Benchmark for Ca3MgSi2O8 (C2/c)

### Volume
| source | value | notes |
|---|---|---|
| HSE06 | 11.78 Å³/atom | calculated |
| r2SCAN | 11.72 Å³/atom | calculated |
| lab | 11.76 Å³/atom | 293 K, diffraction |